Crystal	Symmetry	Theory	Remark	Volume [Å^3/atom]	experiment
monoclinic Al2Mo3O12	-	PBEsol	-	15.4	-
CuFeSe2	P-42m	r2SCANh	-	22.0	CuFeSe2 (P-42c): volume 21.12 Å³/atom (diffraction)
Th3P4-type La3Se4	-	optB86b-vdW	-	26.3	volume 26.56 Å³/atom (diffraction)
1T-Se2Ti	-	HSEsol	-	21.6	volume 21.80 Å³/atom (diffraction)
Ag4O7V2	#61	PBE+U	it relaxed far from the starting structure	15.9	-
ZnSb2O6	P42/mnm	r2SCAN	-	11.3	volume 11.19 Å³/atom (diffraction)
alpha-IO7Sb5	-	r2SCAN	-	20.0	volume 19.20 Å³/atom (diffraction)
YB4	P4/mbm	BEEF-vdW	-	10.1	volume 10.16 Å³/atom (diffraction)
orthorhombic C3Cr7	-	PBEsol	-	9.1	volume 9.63 Å³/atom (diffraction)
scheelite-type GeO4Zr	-	r2SCAN+D3	-	10.4	volume 10.41 Å³/atom (diffraction)
NaYbS2	R-3m	r2SCAN+D4	-	21.7	volume 21.68 Å³/atom (293 K, diffraction)
spinel CdCr2Se4	-	LAK	-	23.6	volume 22.07 Å³/atom (diffraction)
orthorhombic S2Si	-	HSEsol	-	26.6	volume 24.65 Å³/atom (diffraction)
skutterudite CeRu4Sb12	-	PBE+D3	-	23.4	-
Mn2Nb	#194	r2SCAN+D4	-	14.6	-
BiClO2Pb	#63	MS2	-	19.4	volume 19.49 Å³/atom (diffraction)